Lattice constant a: calculated and measured

SrHCl (P4/nmm): calculated: DFT-PBE 4.124 Å; PBE+D3(BJ) 4.078 Å; DFT-PBEsol 4.057 Å | expt.: 4.105 Å (diffraction); 4.1 Å (PbFCl type); 4.092 Å (PbFCl type)
zircon-type LuPO4 (I41/amd): calculated: r²SCAN0 6.775 Å; DFT-r2SCAN 6.796 Å; DFT-HSE06 6.826 Å; B3LYP 6.867 Å; DFT-PBEsol 6.795 Å; DFT (LDA) 6.709 Å; PBE0 6.825 Å; optB86b-vdW 6.815 Å | expt.: 6.783 Å (diffraction); 6.792 Å (zircon); 6.79 Å (298 K, diffraction)
SrBi3 (Pm-3m): calculated: DFT-PBEsol 4.987 Å | expt.: 5.042 Å (L1_2)
DyTl (Pm-3m): calculated: DFT-PBEsol 3.772 Å | expt.: 3.743 Å (diffraction)
YbP (Fm-3m): calculated: DFT-r2SCAN 5.602 Å; DFT-PBE 5.615 Å; PBE0 5.628 Å; DFT-PBEsol 5.516 Å; DFT-HSE06 5.628 Å; HSE06+D3 5.475 Å; OFR2 5.555 Å; rev-vdW-DF2 5.578 Å | expt.: 5.554 Å (NaCl type)
KMo3S3 (P63/m): calculated: DFT (LDA) 8.51 Å; DFT-PBEsol 8.723 Å | expt.: 8.82 Å; 8.76 Å; 8.72 Å (Tl2Mo6Se6 type, powder, X-ray diffraction)
LiSr2CoN2 (P42/mnm): calculated: DFT-PBE 5.387 Å | expt.: 5.424 Å (single crystal, 293 K, single-crystal X-ray diffraction); 5.433 Å (single crystal, 293 K, single-crystal X-ray diffraction)
Mn2CoAl (F-43m): calculated: DFT-r2SCAN 5.906 Å | expt.: 5.798 Å (polycrystal, powder X-ray diffraction); 5.839 Å (polycrystal, powder XRD)
CePt2 (Fd-3m): calculated: DFT-PBEsol 7.646 Å; r²SCAN+D3 7.718 Å; revPBE+D3 7.64 Å; DFT-r2SCAN 7.761 Å; DFT (LDA) 7.596 Å; HSE06+D3 7.638 Å; DFT-HSE06 7.761 Å; DFT-PBE 7.767 Å | expt.: 7.73 Å (polycrystal, X-ray diffraction)
C3H12GaN (R3m): calculated: HSE06+D3 9.11 Å; rVV10 9.068 Å | expt.: 9.297 Å (150 K, diffraction)
Heusler Rh2NiSn: calculated: DFT-r2SCAN 6.14 Å; DFT-PBE 6.196 Å; DFT-PBEsol 6.107 Å | expt.: 6.136 Å (L2_1 Heusler, 293 K)
CdSnF6 (R-3): calculated: DFT-PBE 5.579 Å; DFT-PBEsol 5.358 Å | expt.: 5.37 Å (diffraction)